Calculated properties

Within PET-OMat-S (machine-learned potential), rhodochrosite (manganous carbonate) (remark: not the ground state) is found to have a cell volume per atom of 10.8 Å³/atom. In experiments on MnCO3 (R-3c), the volume is 10.29 Å³/atom (295 K, diffraction). ordered Hf0.5Ti0.5Si2 [Amm2] (+1.2% uniaxial strain along [100]) was studied in DFT (PBEsol), where its cell volume per atom equals 15.0 Å³/atom.